Simulation summary

Si3Sn (P-4m2), +1.6% biaxial strain in the (001) plane, other dimensions held by HSE06@PBE → computed bandgap 0.91 eV
AlB5N6 (R32), +2% biaxial strain in the (0001) plane, other dimensions held by DFT (LDA) → electron effective mass m* 0.99 m₀
ordered Sr0.5Ca0.5F2 (P4/mmm) by PET-MAD-S 1.6 (machine-learned potential) → wavenumber of the lowest-lying optical phonon at the Brillouin zone centre (negative if imaginary) 150.1 cm⁻¹
MnSe (P63/mmc) by DFT-HSE06 (remark: doubtful: the step to a band edge, which was taken from another method's bands, may not hold here) → computed Eg (direct) 2.308 eV [experimental value: MnSe (F-43m): band gap 3.4 eV (film)]
Ni (Fm-3m) by DFT-PBE → Debye temperature (elastic) 488.8 K [experimental value: Debye temperature 450 K (low-temperature value)]
cubic perovskite BaZrO3, -0.8% uniaxial strain parallel to [111] by DFT (LDA) → E(ε) − E(0) 0.730 meV per atom, uniaxial stress (tension positive) -1.837 GPa
TiFe3Co2 (Cmmm), -3% biaxial strain in the (010) plane by PET-OMat-S (machine-learned potential) → volume 11.6 Å3/atom
Cu2Co3Pt (Cmmm) by DFT-PBEsol → computed bandgap 0.00 eV
NiPd (R-3m) by WC → total magnetic moment per atom 0.49 μB per atom
ordered Mg0.5Zn0.5Se0.5Te0.5 (P3m1) by DFT-PBEsol → computed Eg (direct) 1.588 eV
HfTi3VN5 (Cm), (100) in-plane biaxial strain of +1% by DFT-r2SCAN → DOS within ~0.2 eV of EF 0.373 states/eV per atom, E(ε) − E(0) 3.097 meV per atom, average in-plane stress (σxx + σyy)/2 (tensile > 0) 5.356 GPa
SnGeSi4 (Cm), +2.4% uniaxial strain along [100], other dimensions held by DFT-r2SCAN → E(ε) − E(0) 7.260 meV per atom, uniaxial stress (tension positive) 3.938 GPa
Pt3PdSi4 (Pm), (010) in-plane biaxial strain of -1% by DFT-PBEsol → DOS within ~0.2 eV of EF 0.223 states/eV per atom, E(ε) − E(0) 1.881 meV per atom, average in-plane stress (σxx + σyy)/2 (tensile > 0) -2.099 GPa
Tl2OsBr6 (Fm-3m) by MACE-MPA-0 (machine-learned potential) → volume 33.3 Å3/atom
ordered CuIn0.5Ga0.5O2 (P2/m), -1% uniaxial strain parallel to [100] by DFT (LDA) → wavenumber of the lowest-lying optical phonon at the Brillouin zone centre (negative if imaginary) 42.76 cm⁻¹
TaO2F (P4/mmm), -1.2% uniaxial strain along [001] by DFT-PBE → volume 15.3 Å3/atom